Simulation summary

r²SCAN+U gives columbite MnNb2O6 a length of lattice vector a of 14.459 angstrom, a b-axis length of 5.786 angstrom and a c-axis length of 5.080 angstrom. Experiment gives it a = 14.424, b = 5.761, c = 5.084 Å (diffraction, on the paper's own axes).
r²SCAN with spin-orbit coupling predicts that Cs2ZnGe3Te8 (P212121) (on the r2SCAN+rVV10 structure) has a calculated band gap of 0.67 eV. Measurements on it find a band gap of 1.07 eV (orthorhombic).
HSE06+D3 gives Cs2Hg6S7 (P42nm, #102) a calculated smallest direct band-gap energy Eg,dir of 1.55 eV. In the lab, it shows a band gap of 1.63 eV (single crystal, direct, undoped).
HSEsol gives Eu3S4 (I-43d, #220) a calculated band gap of 0.00 eV. Experimentally, it has an optical gap of 1.7 eV (Th3P4 type, optical absorption edge).
BLYP predicts that TiB (Pnma) has a length of lattice vector a of 6.180 angstrom, a b-axis length of 3.069 angstrom and a c-axis length of 4.617 angstrom. Experimentally, it has a = 6.14, b = 3.06, c = 4.57 Å (polycrystal, Debye-Scherrer X-ray powder diffraction, on the paper's own axes).
r²SCAN gives marcasite CrSb2 a spin magnetic moment μS on the chromium atom of 3.10 μ_B. As measured, it has an ordered moment of 1.94 μB (marcasite, for Cr, neutron diffraction).
r²SCAN0 gives LaIr3 (R-3m, #166) a length of lattice vector a of 5.353 angstrom and a c-axis length of 26.416 angstrom. When LaIr3 (R-3m) is measured, a = 5.32, c = 26.34 Å (rhombohedral PuNi3 type, hexagonal setting, diffraction).
r²SCANh predicts that HgIn2S4 thiospinel has a calculated band gap of 1.53 eV. In the lab, HgIn2S4 (Fd-3m) shows a band gap of 2.0 eV (spinel, 300 K, direct, optical).
HSE gives rock-salt BaO (Fm-3m) a calculated band gap of 3.31 eV. Experimentally, it has a band gap of 4.0 eV (rocksalt).
optB88-vdW gives wurtzite CdSe (P63mc) a volume of 29.4 Å³/atom. When it is measured, the volume is 28.05 Å³/atom (diffraction).
HSE06+D3 predicts that FeGe(OH)6 (P1, #1) (remark: D3 may have made this false) has a calculated smallest direct band-gap energy Eg,dir of 3.56 eV.
RPBE predicts that NASICON-type RbTi2(PO4)3 has a calculated band gap of 2.57 eV.
revPBE+D3 gives hauerite (MnS2) (Pa-3) (remark: D3 may have made this false) a spin magnetic moment μS on the manganese atom of 1.33 μ_B. In the lab, MnS2 (Pa-3) shows an ordered moment of 5 μB (for Mn, 4.2 K).
PBEsol+U gives rock-salt TmTe (Fm-3m, #225) (4f states included as valence states) a total magnetic moment per atom of 0.50 μ_B/atom.
r²SCANh gives KTA (KTiO(AsO4)) a calculated band gap of 4.60 eV. Experiment gives it an optical gap of 3.29 eV (along a, polarized transmission).
vdW-DF3-opt2 gives gillespite I (BaFeSi4O10) a calculated smallest direct band-gap energy Eg,dir of 1.20 eV.
GGA-PBE predicts that ZrIrSn (P-62c, #190) has a length of lattice vector a of 7.391 angstrom and a c-axis length of 7.404 angstrom. In experiments on it, a = 7.321, c = 7.322 Å (single crystal, single-crystal X-ray diffraction).
PBE0 predicts that magnetite (Fe3O4) (Fd-3m, #227) has a spin magnetic moment μS on the iron atom of 4.00 μ_B. Experimentally, it has an ordered moment of 3.82 μB (for Fe, A site, polarized neutron diffraction).
r²SCAN gives PdH (Fm-3m, #225) an E_form of -0.06 eV per atom.
HSEsol gives BaCuB2O5 (C2) a volume of 12.8 Å³/atom. Experimentally, it has a volume of 13.04 Å³/atom (diffraction).
r²SCAN+D4, Reuss's bound, as under hydrostatic pressure gives LiN3 (C2/m, #12) a bulk modulus of 37 GPa. When LiN3 (C2/m) is measured, the bulk modulus is 19.1 GPa (equation of state).
HSE gives Na2SO3 (P-3, #147) a length of lattice vector a of 5.474 angstrom and a c-axis length of 6.154 angstrom. As measured, it has a = 5.45, c = 6.14 Å (G3_2).
PET-OMat (a learned potential that was trained on PBE), at its own relaxed structure and not DFT's predicts that K2O2 (Cmce) has a volume of 19.8 Å³/atom. In the lab, K2O2 (Cmce) shows a volume of 19.10 Å³/atom (diffraction).
PBE0 predicts that covellite CuS (P63/mmc, #194) has a total magnetic moment per atom of 0.00 μ_B/atom.
optB86b-vdW gives FeOCl (Pmmn, #59) a bulk modulus of 41 GPa. In the lab, it shows a bulk modulus of 45 GPa (FeOCl type, 6 K, XRD equation of state).
HISS predicts that SrBi2O6 (P-31m, #162) (at the r²SCAN equilibrium geometry) has a calculated smallest direct band-gap energy Eg,dir of 3.58 eV.
r²SCAN+D4 gives Co3O4 (Fd-3m, #227) a second-order elastic constant C33 of 321 GPa, a second-order elastic constant C44 of 110 GPa and a second-order elastic constant C66 of 110 GPa.
BEEF-vdW predicts that CuSO4 (Pnma, #62) has a length of lattice vector a of 8.514 angstrom, a b-axis length of 6.864 angstrom and a c-axis length of 5.032 angstrom. Experiment gives it a = 8.409, b = 6.709, c = 4.833 Å (crystal structure refinement, on the paper's own axes).
HISS gives BaCuSF (P4/nmm, #129) (at the r²SCAN equilibrium geometry) a calculated band gap of 3.21 eV. Measurements on BaCuSF (P4/nmm) find a band gap of 3.2 eV (optical measurement).
revPBE gives Mn15Si26 (I-42d, #122) a volume of 12.1 Å³/atom. Measurements on it find a volume of 12.18 Å³/atom (diffraction).
r²SCAN+D4 gives Cs2KMnF6 (Fm-3m) a volume of 18.3 Å³/atom.
BLYP predicts that monoclinic Ga2S3 (Cc, #9) (remark: the highest polar mode's) has an ωTO(Γ) of 364 cm⁻¹. In experiments on Ga2S3 (γ, F-43m), the zone-centre TO phonon is 9.45 THz (298 K, infrared reflectivity).